First-principles data

La4O4Se2S (space group Amm2) was studied in r²SCAN, where its elastic constant (C44) equals 45.1 GPa, its elastic constant (C55) equals 15.0 GPa and its elastic constant (C66) equals 46.9 GPa.
SrPtAs (space group P6$_{3}$/mmc) was studied in PBEsol + SOC, where its resistivity rise at 300 K equals 0.34 % per K, its resistivity at 77 K equals 9.8 μΩ cm, its resistivity of 8nm wire along best of three axes at 300 K equals 39 μΩ cm, its current weighted mean free path at 300 K equals 3.2 nm, its Drude lifetime at 300 K equals 4.9 fs and its electronic thermal conductivity by Wiedemann Franz at 300 K equals 16 W/(m K).
Within r²SCAN, CsCl-type cobalt monosilicide (remark: without LO-TO splitting) is found to have a highest zone-center phonon frequency of 290 cm-1. In experiments on CoSi (B20 cubic, P213), the highest zone-centre phonon is 423.4 cm⁻¹ (single crystal, 40 K, inelastic neutron scattering).
Within r2SCAN+U, Ca$_{3}$Cr$_{2}$Ti$_{3}$O$_{12}$ (space group Ia$\bar{3}$d) (for T = 600 K) is found to have a lattice thermal conductivity of 3.1 W/(m K), an isotopically pure lattice thermal conductivity of 3.1 W/(m K), a lattice thermal conductivity in 100 nm grains of 2.6 W/(m K), a lattice thermal diffusivity of 0.97 mm²/s, an isochoric heat capacity of 3.15 MJ/(m³ K) and a heat capacity weighted anharmonic linewidth percent of frequency of 3.8.
Ba$_{2}$OSe (space group P4/nmm) was studied in r2SCAN and r2SCAN+rVV10, where its highest polar longitudinal frequency equals 457 cm-1.
Within r²SCAN, BaGaAlO$_{4}$ (space group C2) is found to have an elastic constant (C11) of 123 GPa, an elastic constant (C12) of 63.9 GPa, an elastic constant (C13) of 49.7 GPa, an elastic constant (C22) of 118 GPa, an elastic constant (C23) of 49.8 GPa and an elastic constant (C33) of 138 GPa.
Within r2SCAN + SOC, p-type carriers in Cs$_{3}$ZnH$_{5}$ (space group I4/mcm) is found to have a Seebeck coefficient at 300 K (doping 1e+18 per cm³) of 465 μV/K, a Seebeck coefficient at 300 K (doping 1e+19 per cm³) of 271 μV/K, a Seebeck coefficient at 300 K (doping 1e+20 per cm³) of 105 μV/K and a Seebeck coefficient at 300 K (doping 1e+21 per cm³) of 31 μV/K.
Within r²SCAN, BiAlO$_{3}$ (space group Pmc2$_{1}$) (remark: without LO-TO splitting) is found to have a highest zone-center phonon frequency of 754 cm-1.
Within r²SCAN, LaGaOS$_{2}$ (space group Pbcm) is found to have a volume of 18.6 Å³/atom.
CB electrons in BaSrMgTeO$_{6}$ (space group F$\bar{4}$3m) was studied in r2SCAN + SOC, where its Seebeck coefficient at 600 K (doping 1e+18 per cm³) equals -462 μV/K, its Seebeck coefficient at 600 K (doping 1e+19 per cm³) equals -267 μV/K and its Seebeck coefficient at 600 K (doping 1e+20 per cm³) equals -103 μV/K.
cadmium dibromide (space group R$\bar{3}$m) was studied in r2SCAN+rVV10, where its mean on site force constant (Cd) equals 75 N/m and its mean on site force constant (Br) equals 63 N/m.
P-type carriers in Ag$_{3}$TiF$_{7}$ (space group R3m) was studied in HSE06 + SOC (remark: The holes are so heavy that they may hop rather than move in bands, which the calculation assumes), where its Seebeck coefficient at 600 K (doping 1e+18 per cm³) equals 899 μV/K, its Seebeck coefficient at 600 K (doping 1e+19 per cm³) equals 701 μV/K, its Seebeck coefficient at 600 K (doping 1e+20 per cm³) equals 502 μV/K and its Seebeck coefficient at 600 K (doping 1e+21 per cm³) equals 303 μV/K.
Within r2SCAN+rVV10 and r2SCAN, ordered Hf$_{0.5}$Ti$_{0.5}$S$_{2}$ (space group C2/m) is found to have a hole Frohlich coupling of 1.82, a hole polaron binding of 60 meV and a mean longitudinal polar phonon of 30 meV.
Holes in ThGa2 (space group I41/amd) was studied in HSE06 + SOC, where its Seebeck coefficient at 900 K (doping 1e+18 per cm³) equals 3 μV/K, its Seebeck coefficient at 900 K (doping 1e+19 per cm³) equals 7 μV/K, its Seebeck coefficient at 900 K (doping 1e+20 per cm³) equals 42 μV/K and its Seebeck coefficient at 900 K (doping 1e+21 per cm³) equals 85 μV/K.
Within r²SCAN, BeZnSi$_{2}$P$_{4}$ (space group I$\bar{4}$) (remark: signs depend on the cell's orientation) is found to have a second-harmonic coefficient (d14) of -35.1 pm/V and a second-harmonic coefficient (d31) of -1.63 pm/V.
CrB-type nickel monoboride was studied in r²SCAN, where its phonon energy below which half of the resistivity at 77 K lies equals 22 meV.